DFT results

formula & symmetry & system & functional & result & observed \\
\hline
B2 AuGd & - & - & DFT-PBE & ΔH$_{f}$ -0.84 eV/atom & - \\
Ba$_{2}$CrF$_{6}$ & P4/mbm, #127 & - & DFT-r2SCAN & average volume per atom 19.9 Å^3/atom & - \\
Li$_{5}$S$_{2}$Se & C2/m, #12 & - & DFT-r2SCAN & volumetric mass density 2.13 g/cc; cohesive energy E$_{c}$ 3.37 eV/atom & - \\
GdOI & P4/nmm & - & r²SCAN+rVV10 & ΔH$_{f}$ -3.00 eV/atom & - \\
LuTe$_{3}$TlZn & Cmcm, #63 & - & r²SCAN+rVV10 & magnetic moment per atom 0.00 μB per atom & - \\
CoH$_{2}$O$_{2}$ & C2/m, #12 & - & r²SCAN+U+rVV10 & ΔH$_{f}$ -1.15 eV/atom & CoH2O2 (phase not stated): formation enthalpy -1.119 eV/atom (precipitated) \\
LaCoBr & P-3m1 & - & DFT-r2SCAN & calculated E$_{g}$ 0.00 eV & - \\
KSiBO4 & P31c & - & DD-r²SCANH & calculated E$_{g}$ 9.62 eV & - \\
MgSmZn$_{2}$ & Fm$\bar{3}$m, #225 & - & DFT-r2SCAN & volumetric mass density 6.27 g/cc; energy relative to competing phases -55 meV per atom; DOS at the Fermi level 0.35 per eV per atom & - \\
TlAuCl2 & I4/mcm & - & DFT-r2SCAN & magnetic moment per atom 0.00 μB per atom & - \\
Cl$_{8}$CoLi$_{6}$ Suzuki phase & - & - & r²SCAN+U & maximum local magnetic moment 2.68 μ_B; saturation magnetic polarisation J$_{s}$ 0.00 T; ferromagnetic stabilization energy relative to the lowest competing magnetic order -1 meV per magnetic atom & - \\
Mg2RuH4 & Cmcm & - & r²SCANh & calculated smallest direct gap 2.96 eV; volumetric mass density 3.68 g/cc; energy relative to competing phases -45 meV per atom & - \\
Bi$_{2}$Mn$_{2}$Se$_{5}$ & R$\bar{3}$m, #166 & - & DFT-HSE06 & calculated smallest direct gap 0.89 eV & - \\
AuMg$_{3}$ & I$\bar{4}$, #82 & - & DFT-r2SCAN & magnetic moment per atom 0.00 μB per atom & - \\
Co$_{2}$SnU$_{2}$ & P4/mbm, #127 & no spin & DFT-r2SCAN & bulk modulus B 154 GPa & - \\
Ni$_{2}$ScSi$_{2}$ & I4/mmm, #139 & - & DFT-PBE & ΔH$_{f}$ -0.80 eV/atom & - \\
FeKS$_{2}$ & C2/c, #15 & - & DFT-HSE06 & calculated smallest direct gap 2.63 eV & - \\
Ba$_{2}$O$_{6}$OsZn & Fm$\bar{3}$m, #225 & - & DFT-r2SCAN & magnetic moment per atom 0.20 μB per atom & - \\
Fe2Co3NiGe2 & Pn-3m & - & DFT-r2SCAN & volumetric mass density 8.77 g/cc; energy relative to competing phases 53 meV per atom; cohesive energy E$_{c}$ 4.66 eV/atom; DOS at the Fermi level 0.38 per eV per atom & - \\
CdF$_{6}$Pb$_{2}$ & P$\bar{6}$2m, #189 & - & DFT-r2SCAN & volumetric mass density 8.41 g/cc; energy relative to competing phases 27 meV per atom & - \\
NaO$_{3}$Ru & Cmcm, #63 & - & DFT-r2SCAN & magnetic moment per atom 0.00 μB per atom & - \\
AlCrO$_{6}$V$_{2}$ & R3, #146 & - & r²SCAN+U & volumetric mass density 4.78 g/cc & - \\
Ca2CdN2 & I4/mmm & - & r²SCAN+rVV10 & magnetic moment per atom 0.00 μB per atom & - \\
KAsSeS & Pm & - & DFT-HSE06 & calculated smallest direct gap 0.97 eV & - \\
ordered NaSn$_{0.5}$Ge$_{0.5}$F$_{3}$ & Pm, #6 & - & rev-vdW-DF2 & interlayer sliding barrier 4.01 meV/Å^2; barrier height for layer gliding (at the higher-barrier gap where there are two) 4.01 meV/Å^2 & - \\
Cs2CaCl4 & I4/mmm & - & DFT-r2SCAN & average volume per atom 35.8 Å^3/atom & - \\
Ba$_{3}$Nb$_{2}$O$_{9}$Sr & P$\bar{3}$m1, #164 & - & DFT-r2SCAN & volumetric mass density 5.86 g/cc; energy relative to competing phases 8 meV per atom; cohesive energy E$_{c}$ 6.27 eV/atom & - \\
CdSnSr$_{2}$ & Fm$\bar{3}$m, #225 & - & DFT-r2SCAN & average volume per atom 32.9 Å^3/atom & - \\
InNa$_{5}$O$_{4}$ & P$\bar{4}$m2, #115 & - & DFT-r2SCAN & volumetric mass density 3.19 g/cc; energy relative to competing phases 48 meV per atom; cohesive energy E$_{c}$ 3.43 eV/atom & - \\
FeSc2O5H & P-3m1 & - & r²SCAN+rVV10 & average volume per atom 10.6 Å^3/atom & - \\
CuSO4 & P4/n & - & DFT-r2SCAN & maximum local magnetic moment 0.70 μ_B; saturation magnetic polarisation J$_{s}$ 0.00 T; ferromagnetic stabilization energy relative to the lowest competing magnetic order -9 meV per magnetic atom & CuSO4 (Pnma): ordered moment 1 μB (for Cu, roughly, by neutron diffraction) \\
BiCoO$_{6}$Ra$_{2}$ & C2/m, #12 & - & r²SCAN+U & volumetric mass density 8.77 g/cc; energy relative to competing phases 51 meV per atom & - \\